Simulation summary

Within HSE12s+SOC, Ag2Na2S4Ti (space group #21) is found to have an average volume per atom of 25 Å3/atom. HfNbSi4W2 (space group #6) was studied in HSE06 (remark: doubtful: it includes the strain energy of another functional's geometry), where its ΔHf equals -0.4 eV per atom. Within PET-OMAD-S (machine-learned potential), Ge6SiC (space group P3m1) (-0.75% biaxial strain in the (0001) plane) (remark: without LO-TO splitting) is found to have a highest Γ-point phonon frequency of 616 cm⁻¹. Within PBEsol, Ga2NAs (space group P3m1) (+1% biaxial strain in the (0001) plane) is found to have a ρλ figure of merit for c-axis transport of 82.30 10⁻¹⁶ Ω m², an E_strain of 1.962 meV per atom and a half-trace of the in-plane stress tensor (compression negative) of 1.885 GPa. Within MACE-MPA-0 (machine-learned potential), ordered Pt3Te1.5Se0.5 (space group #146) is found to have a ΔHf of -0.2 eV per atom. S (space group #67) was studied in LDA (remark: doubtful: it relaxed to a cell whose proportions differ from the given one's by over 8%; without LO-TO splitting), where its highest Γ-point phonon frequency equals 726 cm⁻¹. In the lab, S (Fddd) shows a highest zone-centre phonon of 476.8 cm⁻¹ (vibrational spectroscopy below 20 K). AlCu2Ni (space group #123) was studied in LDA, where its electronic density of states near the Fermi level (within about 0.2 eV) equals 0.438 states/eV per atom and its Fermi velocity averaged over the Fermi surface equals 5.658 10⁵ m/s. Within PET-OMat-S (machine-learned potential), Sc2SiTe (space group #166) (+2% biaxial strain in the (10-10) plane, other dimensions held) is found to have a lowest Γ-point phonon frequency excluding acoustic modes (imaginary reported as negative) of 115.3 cm⁻¹. Within r2SCAN, α-rhombohedral B is found to have a lowest Γ-point phonon frequency excluding acoustic modes (imaginary reported as negative) of 487.0 cm⁻¹, a mean κ_lat (T = 300 K) of 117.6 W/(m·K), a κ_lat ⊥ c at 300 K of 89.61 W/(m·K), a c-axis lattice thermal conductivity at 300 K of 173.6 W/(m·K) and a directionally averaged lattice thermal conductivity at 300 K without isotope scattering of 137.2 W/(m·K). As measured, B (phase not stated) has a thermal conductivity of 28.6 W/(m K) (polycrystal, 293 K). As measured, B (β-B, R-3m) has a thermal conductivity of 27 W/(m K). Within PBEsol, Co2CuIn6Pd3 (space group #148) is found to have a lowest Γ-point phonon frequency excluding acoustic modes (imaginary reported as negative) of 43.81 cm⁻¹. Within PBEsol, Co3PtSi4 (space group R3) is found to have an elastic modulus C33 of 380.3 GPa, an elastic modulus C44 of 82.24 GPa, a Poisson's ratio (Voigt–Reuss–Hill average) of 0.334, a longitudinal sound speed in the polycrystalline material of 6.315 km s⁻¹, a transverse sound velocity vt of the polycrystalline aggregate of 3.155 km s⁻¹ and a ΘD (elastic) of 467.4 K. Ag3Hf2Pd (space group #99) was studied in PBEsol, where its resistivity ρ at 300 K equals 36 uOhm cm. AsBePPb (space group #24) was studied in HSE06, where its calculated energy gap equals 0.4 eV. FeMn (space group Pm-3m) was studied in r2SCAN+SOC (remark: doubtful), where its magnetic moment equals 2.5 μ_B/atom. CsLiNaS4Ta (space group #82) (at 4 GPa) was studied in SCAN0, where its calculated energy gap equals 4.5 eV. Within PBEsol, Ga3AlN3As (space group P3m1) is found to have an average volume per atom of 14 Å3/atom. Within HSE06, AuGa6La (space group #123) (at 5 GPa) is found to have an average volume per atom of 19 Å3/atom. In2ZrF6 (space group P-3m1) (-1.2% biaxial strain in the (0001) plane) was studied in r2SCAN+rVV10, where its E_strain equals 0.782 meV per atom and its half-trace of the in-plane stress tensor (compression negative) equals -0.588 GPa. Within r2SCAN, Ti2GaAl3 (space group Cmmm) is found to have a crystallographic density Dx of 4.373 g/cm3, a mean nearest-neighbour distance of 2.704 Å, a unit-cell parameter a of 3.910 Å, a b-axis lattice constant of 12.04 Å, a lattice constant c of 3.975 Å and a mean distance d_avg of the 12 nearest atoms from the Ga site of 2.794 Å. Pt2S2Se4Ti (space group #156) (-1% biaxial strain in the (0001) plane) was studied in GFN1-xTB (tight binding) (remark: doubtful: it relaxed to a cell whose proportions differ from the given one's by over 8%), where its electronic density of states near the Fermi level (within about 0.2 eV) equals 1.156 states/eV per atom, its E_strain equals 1.175 meV per atom and its half-trace of the in-plane stress tensor (compression negative) equals -0.916 GPa. Within MACE-MPA-0 (machine-learned potential), TiAu3 (space group R-3m) is found to have an average volume per atom of 18 Å3/atom. Within PBEsol, MgSeTe2Zn2 (space group #44) (remark: doubtful) is found to have an average high-frequency dielectric constant of 7.427 and a direction-averaged n(0) of 2.725. Within HSE06, B3P2Sb (space group P3m1) is found to have a ΔHf of -0.1 eV per atom. zinc-blende SeZn (space group #216) (+1.12% shear strain between [110] and [001]) was studied in PET-OMat-S (machine-learned potential), where its E_strain equals 0.367 meV per atom and its shear stress σs equals 0.435 GPa. Within PBEsol, BaAg3Ga (space group I4mm) (remark: without LO-TO splitting) is found to have a highest Γ-point phonon frequency of 177 cm⁻¹. SbSc2Te (space group #187) was studied in PBEsol (remark: without LO-TO splitting), where its highest Γ-point phonon frequency equals 258 cm⁻¹. alpha-Cr2Zr was studied in PBEsol, where its average volume per atom equals 15 Å3/atom. In experiments on it, the volume is 15.65 Å³/atom (diffraction). Within PBEsol, ZrNi2Cu (space group I4/mmm) is found to have a mean ρ0 × λ over crystal directions of 13.11 10⁻¹⁶ Ω m², a (ρλ)_ab of 12.87 10⁻¹⁶ Ω m², a ρλ figure of merit for c-axis transport of 13.64 10⁻¹⁶ Ω m², a Poisson's ratio (Voigt–Reuss–Hill average) of 0.326, a longitudinal sound speed in the polycrystalline material of 5.572 km s⁻¹ and a transverse sound velocity vt of the polycrystalline aggregate of 2.830 km s⁻¹. MgZnRh2N2 (space group P4/mmm) was studied in WC (remark: without LO-TO splitting), where its highest Γ-point phonon frequency equals 737 cm⁻¹. Within PET-OMat-S (machine-learned potential), BaIrRhSn2 (space group #119) (remark: without LO-TO splitting) is found to have a highest Γ-point phonon frequency of 201 cm⁻¹. Within SOGGA, AsBaCoO6 (space group #149) (on the lattice of BaRhAsO6) is found to have a lowest Γ-point phonon frequency excluding acoustic modes (imaginary reported as negative) of 82.61 cm⁻¹. MoPt2 (space group #71) was studied in PBEsol, where its lowest Γ-point phonon frequency excluding acoustic modes (imaginary reported as negative) equals 111.0 cm⁻¹.